Task: estimate the rigid-ion Morse (force field) result for Zn₅MgO₆ (Cm) (uniaxial [001] strain of +1.2%).
Answer: E_strained − E_unstrained 0.577 meV atom⁻¹ and longitudinal stress in uniaxial tension (+) or compression (−) 1.337 GPa

Task: estimate the SevenNet-l3i5 (machine-learned potential) result for awaruite (FeNi₃) (under biaxial strain of +1% in the (001) plane).
Answer: E_strained − E_unstrained 1.517 meV atom⁻¹ and average in-plane stress (σxx + σyy)/2 (tensile > 0) 2.147 GPa

Task: estimate the r2SCAN result for ordered Ga₀.₄Al₀.₆P₀.₂Sb₀.₈ (R3m) (under biaxial strain of +1% in the (0001) plane).
Answer: cell length a 4.301 Å, c 51.96 Å, density 4.419 g/cm³, average nearest-neighbor distance ⟨dNN⟩ 2.584 Å, distance from gallium to the closest atom in its first coordination shell 2.641 Å and largest Ga–ligand distance in the first coordination shell 2.653 Å

Task: estimate the PBEsol result for PdNi₃GeSi₃ (Pm).
Answer: average distance from the Ni site to its 10 nearest neighbors 2.523 Å

Task: estimate the rSCAN result for TaNb5C6 (R32) (at 3 GPa).
Answer: computed band gap 0.0 eV

Task: estimate the r²SCAN+rVV10 result for platinum diselenide (P6₃/mmc).
Answer: N(EF) 0.491 states/eV per atom

Task: estimate the PBE result for ordered IrGe₀.₂₅Si₀.₇₅ (Pm).
Answer: density 12.94 g/cm³, average nearest-neighbor distance ⟨dNN⟩ 2.438 Å, cell length a 5.579 Å, unit-cell edge length b 3.386 Å, c 6.291 Å and β (conventional cell) 90.03 °

Q: What does BLYP give for beta-molybdenum disilicide (P6₂22)?
A: The average volume per atom is 14 Å^3/atom.
Measurements on MoSi2 (I4/mmm) find a volume of 13.42 Å³/atom (diffraction).

Q: What does PBE+D3(BJ) give for Al₃B₅N₈ (Imm2) (under 3 GPa)?
A: The electron band mass is 0.83 m_0.

Task: estimate the PBEsol result for MnFe2Pt4Ni5 (Pmmm) (-1% uniaxial strain along [100]).
Answer: DOS within ~0.4 eV of EF 0.878 states/eV per atom, electron spin polarization in an energy window around EF -30.98 %, maximum local spin moment 3.396 μB, E_strained − E_unstrained 0.732 meV atom⁻¹ and longitudinal stress in uniaxial tension (+) or compression (−) -1.851 GPa

Task: estimate the PET-OMAD-S+D3(BJ) (machine-learned potential) result for Bi₂SeTe₂ (R3m).
Answer: average volume per atom 30 Å^3/atom

Q: What does PBE+D3(BJ) give for Bi₅SbSe₆ (P3m1) (sheared by +4.5% between the [11̄00] and [0001] axes)?
A: The average nearest-neighbor distance ⟨dNN⟩ is 2.901 Å, the distance from selenium to the closest atom in its first coordination shell is 2.800 Å and the largest Se–ligand distance in the first coordination shell is 3.100 Å.

Task: estimate the PBEsol result for SnGe₂O₆ (C222).
Answer: computed band gap 2.3 eV

Q: What does PBE+D2 give for ZnO (P42/mnm) (remark: doubtful: it includes the strain energy of another functional's geometry)?
A: The energy relative to wurtzite is 47.25 meV atom⁻¹.

Task: estimate the LDA result for SnReSe4 (P2/m) (remark: doubtful: it includes the strain energy of another functional's geometry).
Answer: E_f -0.2 eV per atom

Task: estimate the SevenNet-0 (machine-learned potential) result for Co₂IrTa (P4/mmm).
Answer: average volume per atom 13 Å^3/atom